Calculated properties

compound & space group & case & method & remark & result & experimental value \\
\hline
MAX-phase Ti2AlN & - & - & hybrid DFT (HSE06) & doubtful: it includes the strain energy of another functional's geometry & formation energy -1.27 eV per atom & - \\
Ga3Al2B3P8 & P222 & neutral Al-on-B antisite (site 1 of 3), 32-atom cell, from the pure elements & hybrid DFT (HSE06) & doubtful: it includes the strain energy of another functional's geometry & formation energy -1.87 eV & - \\
ScAlGe & P4/nmm, tetragonal & (100)-oriented surface, 3.9 Å thick film & DFT (r2SCAN) & - & density of states within about 0.2 eV of the Fermi level 0.763 states/eV per atom & - \\
FeSi-type RuSi & - & Te_Si, on 1 of 16 sublattice sites & DFT (PBEsol) & - & substitution energy 3.12 eV & - \\
Ti2Co3Ga & P-3m1, trigonal & (10-10)-oriented surface, 3.5 Å thick film & DFT (r2SCAN) & doubtful & net magnetic moment 0.28 μB per atom & - \\
Fe5Pt2Pd2Ni & P4mm, tetragonal & (110)-oriented surface, 7.5 Å thick film & HSE12 & doubtful: it includes the strain energy of another functional's geometry & surface energy 1.65 J/m² & - \\
K2OsBr6 & I4/m & Fe substituting for Os, 1 in 4 & DFT (PBEsol) & - & density of states within about 0.4 eV of the Fermi level 0.426 states/eV per atom; spin polarisation near the Fermi level -60.04 %; net spin moment of the cell 11.99 μB; largest spin moment on one atom 3.813 μB & - \\
A15 Nb3Ge & - & Mg_Nb, 4.17% Mg substitution & HISS & - & density of states within about 0.4 eV of the Fermi level 0.637 states/eV per atom & - \\
Ba2ZnS3 & Pnma, orthorhombic & v_S^0 (site 2 of 3), 48-atom cell, μ_i = μ_i(pure element) & PET-OMat-S (machine-learned potential) & - & formation energy 3.28 eV & - \\
ZrTi6Sb6 & P6/mmm, hexagonal & (10-11)-oriented surface, 8.6 Å thick film & hybrid DFT (HSE06) & - & density of states within about 0.2 eV of the Fermi level 0.571 states/eV per atom & - \\
CaC6 & P63/mmc & Zr substituting for Ca, 1 in 8 & r²SCAN+SOC & - & density of states within about 0.4 eV of the Fermi level 0.176 states/eV per atom & - \\
Ti2FeIr2PdZnGa & I212121, orthorhombic & - & MACE-MPA-0 (machine-learned potential) & - & transverse speed of sound in a polycrystal 2.145 km/s; elastic Debye temperature 297.7 K & - \\
ZnWN2 & P63/mmc, hexagonal & - & DFT (PBEsol) & - & elastic constant C33 486.4 GPa; elastic constant C44 58.35 GPa; Poisson's ratio (Hill average) 0.319; longitudinal speed of sound in a polycrystal 6.125 km/s; transverse speed of sound in a polycrystal 3.158 km/s; elastic Debye temperature 493.0 K & - \\
Sn3GeSi9C & Cm, monoclinic & - & PET-OMat-S (machine-learned potential) & - & formation energy 0.22 eV per atom & - \\
ZnSnO3 & Pnc2, orthorhombic & (010)-oriented surface, 3.9 Å thick film & DFT (PBEsol) & - & electron affinity 5.47 eV & - \\
LaFe2PN & Cmcm, orthorhombic & As_P, on 1 of 6 sublattice sites & hybrid DFT (HSE06) & doubtful: it relaxed to a cell whose proportions differ from the given one's by over 8% & density of states within about 0.4 eV of the Fermi level 0.173 states/eV per atom; spin polarisation near the Fermi level -68.09 %; net spin moment of the cell 41.43 μB; largest spin moment on one atom 3.244 μB & - \\
chalcopyrite CuGaSe2 & I-42d & (110) surface, 7.9 Å film & SevenNet-0+D3(BJ) (machine-learned potential) & - & surface energy 0.58 J/m² & - \\
Ga2AlN3 & Pm, monoclinic & In_Al (site 2 of 2), on 1 of 8 sublattice sites & hybrid DFT (HSE06) & - & calculated widest gap near the Fermi level 3.453 eV; calculated gap between filled and empty levels 3.453 eV & Ga2AlN3 (alloy, P63mc): band gap = 4.09 eV (film, photoluminescence peak) \\
TaS4 & C2/c, monoclinic & I_S (site 4 of 4), on 1 of 32 sublattice sites & rVV10 & - & substitution energy 0.07 eV & - \\
Nb9Bi2S16 & Cm, monoclinic & middle pair & HSE06+D3(BJ) & - & density of states within about 0.4 eV of the Fermi level 0.410 states/eV per atom & - \\
BaMg2AgGe & I4mm, tetragonal & Si_Ge, on 1 of 5 sublattice sites & DFT (PBEsol) & - & substitution energy 0.37 eV & - \\
K2Sn3Te5 & C2/m, monoclinic & (100)-oriented surface, 20.4 Å thick film & DFT (r2SCAN) & - & surface energy 0.13 J/m² & - \\
Sc2InN3 & Pmmn, orthorhombic & (010)-oriented surface, 6.8 Å thick film & DFT (r2SCAN) & - & surface energy 1.19 J/m² & - \\
IrPt2Al3 & I4/mmm, tetragonal & v_Al^0 (next to 4 Al, 4 Ir and 4 Pt), 24-atom simulation cell & optB88-vdW & doubtful & density of states within about 0.4 eV of the Fermi level 0.229 states/eV per atom & - \\